DFT results

I₄KLa (space group P4/mmm, No. 123) by BEEF-vdW → B0 18 GPa
Al₃Hf₄Ti (space group Fmmm, No. 69) by r2SCAN meta-GGA → atomic volume 19 Å³ per atom
Br₄CsLi₂Rb (space group Imm2, No. 44), applied [100]–[010] shear of +1.2% by r²SCAN+D3(BJ) → calculated bandgap energy 5.0 eV
C₂H₈CaN₂O₄Te₂ (space group P2₁/c, No. 14), pressurized to 8 GPa by HLE16 → mh* (harmonic average over directions) 1.953 m_0
Sn3SeTe2 (space group P-3m1), +1% uniaxial strain along [0001], other dimensions held by AM05 → frequency of the lowest Γ-point optical mode (negative values denote imaginary frequencies) -26.42 cm-1
MoSe₂ (space group P3̄m1, No. 164) by r²SCAN+D3(BJ) → atomic volume 20 Å³ per atom
BiF₆Ti (space group R3̄, No. 148), under uniaxial strain of +0.75% in the [0001] direction by PBEsol+DMFT → largest local d moment surviving at long times in the paramagnet 0.976 Bohr magnetons, maximum equal-time d-shell moment 1.203 Bohr magnetons
CdHgSeTe (space group R3m, No. 160) by DFT (PBEsol) → mass density 6.842 g/cm3, average nearest-neighbour interatomic distance 2.687 angstrom, unit cell dimension a 4.472 angstrom, unit-cell parameter c 21.84 angstrom, avg. NN distance at the Cd site (4 neighbors) 2.742 angstrom
Cd6LaSc (space group P4/mmm) by HSE06 hybrid DFT → electronic density of states near the Fermi level (within about 0.2 eV) 0.300 states/eV per atom
BSiSbN4 (space group R3) by r2SCAN meta-GGA → average electron effective mass 0.64 m_0
C₄H₁₂F₄O₂S₂Ge₂ (space group P1̄, No. 2), pressurized to 4.5 GPa by HSE06 hybrid DFT → calculated lowest direct band-gap energy E_dir 5.390 eV
Cu₄GeSi₃Zr₄ (space group Pm, No. 6), using the Zr₄Ir₄Si₃Ge cell parameters by HSE06 hybrid DFT → calculated bandgap energy 0.0 eV
Cu₆MnTa (space group P4/mmm, No. 123), using the TaMnNi₆ cell parameters by rVV10 → net magnetization 0.4 μB/atom
BIn₄P₂Sb₃ (space group C2, No. 5) by PET-OMat-S (machine-learned potential) → heat of formation 0.3 eV/atom
hedenbergite (CaFeO₆Si₂), AFM stacking of FM (001) layers by HSE06 hybrid DFT → net magnetization 0.0 μB/atom
GeNiO₃ (space group R32, No. 155) by r2SCAN meta-GGA → unit cell dimension a 4.976 angstrom, unit-cell parameter c 13.29 angstrom, mass density 6.269 g/cm3, average nearest-neighbour interatomic distance 1.921 angstrom
C4F6 (space group R-3m), at 6 GPa by MACE-MPA-0+D3(BJ) (machine-learned potential) → atomic volume 11 Å³ per atom
As₄Cu₂Mg₂Sr₃ (space group P3̄m1, No. 164) by DFT (PBEsol) → average electron effective mass 0.63 m_0
Cl₃OP (space group Pmn2₁, No. 31), pressurized to 1.5 GPa by GW (G₀W₀@HSE06) → calculated bandgap energy 8.6 eV
In₆S₇ (space group P2₁/m, No. 11), under uniaxial strain of -0.8% in the [010] direction by HSE06 hybrid DFT → calculated lowest direct band-gap energy E_dir 0.831 eV; vs experiment: unstrained In6S7 (P21/m): band gap 0.64 eV (single crystal, electrical conductivity and Hall coefficient against temperature)
C₆H₉N₃S₂ (space group P2₁, No. 4) by DFT-LDA → average electron effective mass 1.81 m_0
hexagonal Ge₃Mn₅ (space group P6₃/mcm, No. 193), biaxially strained by +2.4% in the (0001) plane by DFT (PBEsol) → atomic volume 14 Å³ per atom
MgN₄SiY₂ (space group I4̄2m, No. 121) by DFT (PBEsol) → stiffness matrix element C13 116.6 GPa, stiffness matrix element C33 118.6 GPa, stiffness matrix element C44 44.44 GPa, Poisson's ratio (Hill) 0.383, polycrystalline longitudinal elastic wave velocity vl 6.270 km/s, isotropic aggregate VS 2.736 km/s
MgSnBi2 (space group I-42d), at 1.5 GPa by r2SCAN meta-GGA → ΔV/V -3.918 %
Br₇ClCr₂ (space group Cm, No. 8), using the Mo₂Br₇Cl cell parameters by DFT (PBEsol) → net magnetization 0.4 μB/atom
LaPbPd (space group P6̄m2, No. 187) by SCAN+rVV10 → atomic volume 25 Å³ per atom
Hg₂S₃Te₂Zn₃ (space group R3m, No. 160) by r²SCAN+rVV10 → heat of formation -0.5 eV/atom
La₃RhSe₂ (space group I4/mmm, No. 139) by HSEsol+SOC → atomic volume 27 Å³ per atom
Hf4Mn (space group Ibam) by r2SCAN meta-GGA (remark: doubtful: it includes the strain energy of another functional's geometry) → heat of formation 0.1 eV/atom
cinnabar (HgS), pressurized to 2 GPa by r²SCAN+D3(BJ) (remark: doubtful: two programs disagree under rev-vdW-DF2) → average electron effective mass 0.53 m_0; vs experiment: HgS (β, F-43m) at ambient pressure: electron mass 0.028 m_e
S₄Se₂Sn₂W (space group P3m1, No. 156), using the WV₂S₄Se₂ cell parameters by rev-vdW-DF2 → electronic density of states near the Fermi level (within about 0.2 eV) 0.265 states/eV per atom
Co₃Mn₂NiPd₂ (space group P4̄m2, No. 115) by MACE-MPA-0 (machine-learned potential) → stiffness matrix element C44 91.78 GPa, Poisson's ratio (Hill) 0.293, polycrystalline longitudinal elastic wave velocity vl 5.117 km/s, isotropic aggregate VS 2.771 km/s, Debye temperature (elastic) 393.4 K